Calculated properties

| crystal | symmetry | functional | remark | result | expt. |
|---|---|---|---|---|---|
| tetragonal Sc₂TiN₃ (001) surface | I4/mmm | r2SCAN | - | r²SCAN adsorption energy E_ads of molecularly adsorbed NH₃ -0.56 eV | - |
| Y18Cu6TiSi5S42 | R3 | r2SCANh | - | formation energy -1.83 eV per atom | - |
| tetragonal FeZn₂ | I4/mmm | r2SCAN | - | formation energy -0.01 eV per atom | - |
| ScTe5 | Cmcm | r2SCAN+rVV10 | - | formation energy -0.54 eV per atom | - |
| NaInSi₂O₆ pyroxene | - | HSE06 | - | theoretical Eg^dir 5.72 eV | - |
| tetragonal ReGa₃ | P4₂/mnm | r2SCAN | - | formation energy -0.10 eV per atom | - |
| cubic Sc₂OsAu | Fm-3m | r2SCAN+rVV10 | - | calculated density 11.32 g/cm3; E_hull (compound itself excluded from the hull) 95 meV per atom; E_coh per atom 5.83 eV per atom; density of states at the Fermi level 0.55 per eV per atom | - |
| CuN3 | I41/amd | HSE06 with spin-orbit coupling where it matters, at 300 K | - | HSE06 hole DOS mass 1.29 m₀ | - |
| zinc-blende cadmium selenide | F-43m | the study of doping limits (r2SCAN+rVV10, against HSE06's band edges) | - | n-type doping limit below the conduction band minimum -0.88 eV; VBM-referenced Fermi energy at the hole-doping limit -0.19 eV | - |
| trigonal La₈Ti₈Sb₇PO₄₈ | P312 | HSE06 | - | formation energy -2.73 eV per atom | - |
| monoclinic tungsten trioxide | P2₁/c | r2SCAN+U | - | formation energy -2.20 eV per atom | WO3 (monoclinic, P21/c): formation enthalpy -842.7 kJ/mol (298 K) |
| monoclinic LuAl₃₁Sb₁₆P₁₆ (11-1) surface | C2 | r2SCAN | - | surface energy 0.78 J/m² | - |
| cubic Na₂TlSb (111) surface | Fm-3m | r2SCAN+rVV10 | may be polar | surface energy 0.50 J/m² | - |
| monoclinic arsenic telluride | P2₁/m | HSE06+D3 | - | volume 26.1 Å3/atom | As2Te3 (C2/m): volume 28.35 Å³/atom (300 K, diffraction) |
| monoclinic HfTa₃N₆ | P2₁/m | r2SCAN | - | volume 10.9 Å3/atom | - |
| rhombohedral La₂GeS (10-14) surface | R-3m | r2SCAN+rVV10 | - | work function φ 3.41 eV | - |